DFT results

1. Cs2AsF5 [I4mm]: r2SCAN volume 22.7 Å³/atom
2. Cu2HgSnSe2Te2 [Fmm2]: HSE12s volume 27.7 Å³/atom
3. Sc3In3Al2N8 [P2/m], -1% uniaxial strain along [010]: PET-OMAD-S (machine-learned potential) volume 11.0 Å³/atom
4. WO3 [P-421m], -1.5% (100) biaxial strain: PET-OMat-S (machine-learned potential) (remark: doubtful) volume 13.9 Å³/atom; vs observed: unstrained WO3 (P21/c): volume 13.24 Å³/atom (diffraction)